DFT results

When AlTaO4 in P-4m2 is calculated with PBE (remark: without LO-TO splitting), the highest phonon wavenumber at q = 0 (without LO–TO splitting) is 748 cm-1. We ran PBE on γ-titanium monohydride in P4$_{2}$/mmc and found that its N(E) within ~0.2 eV of E$_{F}$ is 0.563 states/eV per atom and its Fermi velocity averaged over the Fermi surface is 2.532 10⁵ m/s. When HfNi12Ga3 in P4/mmm is calculated with LDA, the lattice parameter a is 3.552 Å, the c is 13.93 Å, the mass density is 10.32 g/cm³, the average nearest-neighbor distance is 2.462 Å, the smallest first-neighbour distance of nickel is 2.449 Å and the largest Ni–ligand distance in the first coordination shell is 2.572 Å. We ran EAM (force field) on rhombohedral Ag$_{2}$Cu$_{2}$Al in R3m (uniaxial [0001] strain of +1.2%) and found that its volume per atom is 15 Å^3/atom. When PdAuAgIn in F-43m (-0.75% biaxial strain in the (111) plane) is calculated with PBE, the N(E) within ~0.2 eV of E$_{F}$ is 0.304 states/eV per atom and the Fermi velocity averaged over the Fermi surface is 12.07 10⁵ m/s. When tetragonal PbSnO$_{3}$ (lead metastannate) in P4mm is calculated with PBEsol (remark: without LO-TO splitting), the highest phonon wavenumber at q = 0 (without LO–TO splitting) is 645 cm-1. We ran LDA on hexagonal CdSiTe$_{2}$ in P$\bar{6}$m2 and found that its bulk modulus B is 42 GPa. We ran PBEsol on monoclinic Ga$_{6}$S$_{7}$ in P2$_{1}$/m and found that its average Ga-site bond length (first coordination sphere) is 2.498 Å. We ran PET-MAD-S 1.6 (machine-learned potential) on hexagonal W$_{2}$Mo$_{5}$N$_{7}$ in P$\bar{6}$m2 (+2% isotropic strain within the (0001) plane) and found that its volume per atom is 10 Å^3/atom. When GaGe in F-43m is calculated with PET-OMAD-S (machine-learned potential), the volume per atom is 23 Å^3/atom. We ran PBE on monoclinic Ta$_{3}$VO$_{8}$ in P2/m (-2% isotropic strain within the (001) plane) and found that its largest Ta–ligand distance in the first coordination shell is 2.126 Å and its lattice strain Δd/d$_{0}$ of the (001) planes is 2.292 %. When AsI3 in P-31m is calculated with rev-vdW-DF2, the enthalpy of formation is -0.5 eV per atom. Experimentally, AsI3 (D0_5, trigonal, R-3) has a formation enthalpy of -58.2 kJ/mol (298 K). We ran LAK on tetragonal SrPd$_{2}$AsBi in I4mm (at the lattice parameters of SrPd$_{2}$AsSb) and found that its N(E) within ~0.2 eV of E$_{F}$ is 0.370 states/eV per atom. When hexagonal LiIr in P$\bar{6}$m2 (+4.5% [0001]/[11$\bar{2}$0] shear strain) is calculated with PBEsol, the average nearest-neighbor distance is 2.616 Å, the smallest first-neighbour distance of iridium is 2.616 Å and the largest Ir–ligand distance in the first coordination shell is 2.713 Å. We ran PBEsol on Cd3Mn2Te5 in R-3m (+1.5% uniaxial strain along [11-20]) (remark: not the ground state) and found that its c is 50.77 Å, its mass density is 7.093 g/cm³, its average nearest-neighbor distance is 2.877 Å, its smallest first-neighbour distance of cadmium is 2.922 Å, its largest Cd–ligand distance in the first coordination shell is 3.104 Å and its average lateral strain is -0.423 %. When orthorhombic ZrSiO$_{4}$ (zirconium silicate) in Cmmm (external pressure of 3 GPa) is calculated with PBEsol, the wavenumber of the lowest-lying optical phonon at the Brillouin zone centre (negative if imaginary) is 122.8 cm-1. When monoclinic Pd$_{2}$Ag$_{7}$Cu$_{3}$Sn$_{4}$ in Pm is calculated with PBE (remark: doubtful: it includes the strain energy of another functional's geometry), the enthalpy of formation is 0.0 eV per atom. We ran r2SCAN+D4 on nevskite (bismuth monoselenide) and found that its elastic constant C$_{44}$ is 19.69 GPa and its VRH Poisson's ratio is 0.280. We ran PET-OMat-S (machine-learned potential) on monoclinic MnCo$_{2}$NiB$_{2}$ in Cm and found that its wavenumber of the lowest-lying optical phonon at the Brillouin zone centre (negative if imaginary) is 116.0 cm-1. We ran PET-OMat-S (machine-learned potential) on TiNbRu2 in P4/mmm (remark: without LO-TO splitting) and found that its highest phonon wavenumber at q = 0 (without LO–TO splitting) is 290 cm-1. We ran PBEsol on orthorhombic Fe$_{2}$Sn in Cmmm and found that its N(E) within ~0.4 eV of E$_{F}$ is 1.046 states/eV per atom and its max. atomic spin moment m$_{s}$ is 1.750 μB. We ran PET-OMAD-S (machine-learned potential) on monoclinic BaSrPd$_{4}$Sb$_{4}$ in C2/m and found that its modulus of rigidity (Hill average) is 22.23 GPa and its Hill Young's modulus E$_{H}$ is 60.48 GPa. We ran rev-vdW-DF2 on FePt in Pm-3m (remark: not the ground state) and found that its enthalpy of formation is 0.0 eV per atom. Experimentally, FePt (P4/mmm) has a formation enthalpy of -45.9 kJ/mol (give or take 0.02). We ran PBEsol on tetragonal CsPbBrCl$_{2}$ in P4/mmm and found that its harmonic average of the effective mass of holes over crystal directions is 0.162 m_0. When orthorhombic SmYCo$_{10}$ in Pmmm is calculated with PBE, the lattice parameter a is 3.936 Å, the lattice constant b is 4.951 Å and the c is 8.574 Å. We ran PBEsol on BaLaFe2O6 in Fm-3m (-1% uniaxial strain along [111]) and found that its N(E) within ~0.2 eV of E$_{F}$ is 0.338 states/eV per atom, its spin polarization near E$_{F}$ is -46.41 %, its max. atomic spin moment m$_{s}$ is 2.736 μB, its energy difference ΔE with respect to the unstrained lattice is 1.072 meV/atom and its uniaxial normal stress (compression negative) is -2.765 GPa. When Ca2Br3Cl in Pm (-1.2% uniaxial strain along [001]) is calculated with r2SCAN, the largest Cl–ligand distance in the first coordination shell is 2.765 Å and the average lateral strain is 0.504 %. When rhombohedral CaNb$_{2}$O$_{6}$ (calcium metaniobate) in R3 (at the lattice parameters of PbNb$_{2}$O$_{6}$) is calculated with PBEsol, the average nearest-neighbor distance is 1.962 Å and the average Ca-site bond length (first coordination sphere) is 2.645 Å. When monoclinic GaAl$_{2}$BN$_{4}$ in Pm is calculated with PBE, the wavenumber of the lowest-lying optical phonon at the Brillouin zone centre (negative if imaginary) is -148.9 cm-1 and the orientationally averaged electronic relative permittivity ε$_{r}$,∞ is 5.180. We ran B3LYP on orthorhombic Hf$_{2}$GeSiO$_{8}$ in Cmm2 and found that its calculated direct gap E$_{g}$,dir is 4.869 eV. We ran PBE+D3(BJ) on CdSn3Cu2O6 in P4mm and found that its volume per atom is 15 Å^3/atom. We ran optB88-vdW on monoclinic Pt$_{2}$PdNiGe$_{4}$ in Pm (external pressure of 6 GPa) and found that its calculated energy band gap is 0.0 eV.